DFT results

Formula & Symmetry & Case & Method & Remark & Result & experiment \\
\hline
Ge5Si & P3m1 & at 1 GPa & GFN1-xTB (tight binding) & - & lowest optical phonon at the zone centre (negative if imaginary) 47.31 cm⁻¹ & - \\
BaCl$_2$F$_2$Mg & R$\bar{3}$m & - & PET-MAD-S 1.6 (machine-learned potential) & - & lowest optical phonon at the zone centre (negative if imaginary) -145.0 cm⁻¹ & - \\
Ge3Si & R3m & +3.6% shear strain between [0001] and [11-20] & PBE & - & lowest optical phonon at the zone centre (negative if imaginary) 68.17 cm⁻¹ & - \\
L12 Au$_3$Ni & - & under an applied pressure of 6 GPa & EAM (force field) & - & lowest optical phonon at the zone centre (negative if imaginary) 89.49 cm⁻¹ & - \\
Ag2S & Fm-3m & - & PBE+D3(BJ) & doubtful & lowest optical phonon at the zone centre (negative if imaginary) 44.58 cm⁻¹ & - \\
Mn6AuGaC2 & P4/mmm & - & SevenNet-l3i5 (machine-learned potential) & - & lowest optical phonon at the zone centre (negative if imaginary) -35.24 cm⁻¹ & - \\
Al$_2$GaSb$_3$ & P3m1 & - & LDA & - & lowest optical phonon at the zone centre (negative if imaginary) 43.76 cm⁻¹ & - \\
hexagonal NW & P$\bar{6}$m2 & under biaxial strain of +2% in the (0001) plane & PBEsol & - & lowest optical phonon at the zone centre (negative if imaginary) 451.5 cm⁻¹ & - \\
CGe$_2$Si & P$\bar{4}$m2 & uniaxial [100] strain of +0.5% & PET-MAD-S 1.6 (machine-learned potential) & - & lowest optical phonon at the zone centre (negative if imaginary) 143.8 cm⁻¹ & - \\
Al$_4$AsP$_3$ & P$\bar{4}$3m & under biaxial strain of +0.75% in the (111) plane & PBE & - & lowest optical phonon at the zone centre (negative if imaginary) 122.3 cm⁻¹ & - \\
greenockite (CdS) & - & - & optB88-vdW & - & lowest optical phonon at the zone centre (negative if imaginary) 38.67 cm⁻¹ & - \\
InSe & - & 2D sheet & PET-MAD-S 1.6 (machine-learned potential) & - & lowest optical phonon at the zone centre (negative if imaginary) 33.60 cm⁻¹ & - \\
SnTiS2Se2 & P2/m & - & PBE+D3(BJ) & - & lowest optical phonon at the zone centre (negative if imaginary) 53.57 cm⁻¹ & - \\
BaCaHf$_2$O$_6$ & P4/mmm & - & PBEsol & - & lowest optical phonon at the zone centre (negative if imaginary) -148.3 cm⁻¹ & - \\
Ag$_5$CuSb$_2$ & Pmm2 & - & PET-MAD-S 1.6 (machine-learned potential) & - & lowest optical phonon at the zone centre (negative if imaginary) 32.56 cm⁻¹ & - \\
Al$_3$Cu$_3$F$_6$N$_2$ & P$\bar{4}$m2 & - & PET-MAD-S 1.6 (machine-learned potential) & - & lowest optical phonon at the zone centre (negative if imaginary) 10.68 cm⁻¹ & - \\
GaN & - & 2D sheet & PBE & - & lowest optical phonon at the zone centre (negative if imaginary) 284.3 cm⁻¹ & - \\
GaInS$_2$ & R3m & - & MACE-MPA-0+D3(BJ) (machine-learned potential) & - & lowest optical phonon at the zone centre (negative if imaginary) 65.60 cm⁻¹ & - \\
AlO$_3$Y & R$\bar{3}$ & - & LDA & - & lowest optical phonon at the zone centre (negative if imaginary) 183.9 cm⁻¹; mean electronic relative permittivity 3.995; long-wavelength refractive index (mean over directions) 1.999; birefringence (extraordinary less ordinary index) -0.041 & AlO3Y (Pnma): size of the birefringence 0.017 (single crystal, at 589 nm); AlO3Y (orthorhombic distorted perovskite (Pbnm), Pnma): electronic permittivity 3.625 (single crystal, along b, 300 K, spectroscopic ellipsometry); AlO3Y (orthorhombic, Pnma): refractive index 1.938 (single crystal, at 589 nm, birefringent) \\
Al$_2$SeTe & R3m & - & LDA & - & lowest optical phonon at the zone centre (negative if imaginary) 53.66 cm⁻¹ & - \\
TeSe & P4/mmm & -2.25% uniaxial strain along [110] & PBEsol & - & lowest optical phonon at the zone centre (negative if imaginary) 87.08 cm⁻¹ & - \\
SnSe & - & sheet, +0.75% biaxial strain in its plane & PBE & - & lowest optical phonon at the zone centre (negative if imaginary) 47.41 cm⁻¹ & - \\
Mg3CdN2I2 & Cmm2 & - & PET-OMat-S (machine-learned potential) & - & lowest optical phonon at the zone centre (negative if imaginary) 61.95 cm⁻¹ & - \\
cubic F$_2$Pb & - & - & r2SCAN+rVV10 & - & lowest optical phonon at the zone centre (negative if imaginary) 123.3 cm⁻¹ & - \\
BiILuNa & P4/mmm & - & PBE & doubtful & lowest optical phonon at the zone centre (negative if imaginary) 26.92 cm⁻¹ & - \\
AlGaPSb & P3m1 & - & PET-MAD-S 1.6 (machine-learned potential) & - & lowest optical phonon at the zone centre (negative if imaginary) 61.41 cm⁻¹ & - \\
CuAg2AuSn2 & P-3m1 & - & PET-OMat-S (machine-learned potential) & - & lowest optical phonon at the zone centre (negative if imaginary) 20.44 cm⁻¹ & - \\
cubic CaF$_3$Rb & - & - & LDA+U & - & lowest optical phonon at the zone centre (negative if imaginary) 54.48 cm⁻¹; mean electronic relative permittivity 2.245; long-wavelength refractive index (mean over directions) 1.498; birefringence (extraordinary less ordinary index) 0.000 & - \\
CdHgSeTe & P3m1 & - & PET-OMAD-S (machine-learned potential) & - & lowest optical phonon at the zone centre (negative if imaginary) 20.02 cm⁻¹ & - \\
MoTi & Cmmm & uniaxial [010] strain of +1% & LDA & - & lowest optical phonon at the zone centre (negative if imaginary) 182.9 cm⁻¹ & - \\
CsN$_3$ & P4/mmm & - & PBEsol & - & lowest optical phonon at the zone centre (negative if imaginary) 94.72 cm⁻¹; mean electronic relative permittivity 2.713; long-wavelength refractive index (mean over directions) 1.647; birefringence (extraordinary less ordinary index) 0.401 & - \\
CrGe$_2$Mn & Fm$\bar{3}$m & - & PBE & - & lowest optical phonon at the zone centre (negative if imaginary) 156.6 cm⁻¹ & - \\